{"formula": "monoclinic Zn6HgCdTe8", "sg": "Cm, no. 8", "case": "uniaxial strain ε = -3% along [010]", "xc": "r²SCAN", "hole mass (harmonic mean over directions) [m_e]": 0.273, "energy relative to the unstrained cell [meV/atom]": 5.286, "uniaxial stress, positive in tension [GPa]": -1.843}
{"formula": "Hf4AgIn3", "sg": "I4/mmm", "xc": "PET-OMat-S (machine-learned potential)", "lowest optical phonon at the zone centre (negative if imaginary) [cm⁻¹]": 75.27}
{"formula": "CrI2", "sg": "Cmc21", "xc": "HSE06+D3", "magnetic moment [μB/atom]": 1.33}
{"formula": "rhombohedral Sn6AgPt", "sg": "R-3, no. 148", "xc": "HSE06", "volume [Å³/atom]": 25.1}
{"formula": "α2-AlTi3", "case": "-1% (11-20) biaxial strain", "xc": "PBEsol", "volume [Å³/atom]": 15.9, "observed": "unstrained AlTi3 (P63/mmc): volume = 16.72 Å³/atom (300 K, diffraction)"}
{"formula": "C4H5NO4S", "sg": "P-1", "case": "+1% biaxial strain in the (100) plane", "xc": "r2SCAN+D3(BJ)", "lattice constant a [Å]": 6.133, "lattice constant b [Å]": 7.462, "lattice constant c [Å]": 7.696, "density [g/cm³]": 1.824, "mean distance to the nearest neighbour [Å]": 1.205, "shortest distance from H to its first shell of neighbours [Å]": 1.050, "observed": "C4H5NO4S (P-1): a = 6.331, b = 7.472, c = 7.715 Å (150 K, X-ray diffraction, on the paper's own axes)"}
{"formula": "bcc Fe", "sg": "Im-3m", "case": "spins 120° spiral", "xc": "PBEsol", "density of states within about 0.4 eV of the Fermi level [states/eV per atom]": 1.260, "largest spin moment on one atom [μB]": 1.953, "energy relative to the parallel start [meV per Fe atom]": 135.5, "observed": "Fe (α, Im-3m): ordered moment = 2.175 μB (for Fe, 300 K, spin moment)"}
{"formula": "tetragonal Ga2Ir2La", "sg": "I4/mmm, no. 139", "xc": "SOGGA", "formation energy [eV/atom]": -0.69}
{"formula": "tetragonal Pt3CaB", "sg": "P4mm, no. 99", "xc": "PBEsol", "remark": "without LO-TO splitting", "highest zone-center phonon [cm-1]": 620}
{"formula": "orthorhombic Sc2Te3", "sg": "Fmm2, no. 42", "xc": "r2SCAN+D3(BJ)", "electron effective mass [m_e]": 0.61}
{"formula": "tetragonal BiMnRb", "sg": "P4/nmm, no. 129", "xc": "rev-vdW-DF2", "volume [Å³/atom]": 32.2}
{"formula": "hexagonal Cr2N", "xc": "MS-B86bl", "density of states within about 0.2 eV of the Fermi level [states/eV per atom]": 1.019}
{"formula": "orthorhombic ordered K0.2Na0.8Br", "sg": "Immm, no. 71", "xc": "AM05", "electron effective mass [m_e]": 0.34}
{"formula": "B2 IrAl", "sg": "Pm-3m", "case": "+2% uniaxial strain along [110]", "xc": "MS1", "volume [Å³/atom]": 13.4}
{"formula": "tetragonal ScKSe2", "sg": "P4/mbm, no. 127", "xc": "LAK", "volume [Å³/atom]": 29.4}
{"formula": "C3H6S", "sg": "P21/c", "xc": "r2SCAN+D3(BJ)", "calculated smallest direct gap [eV]": 2.063}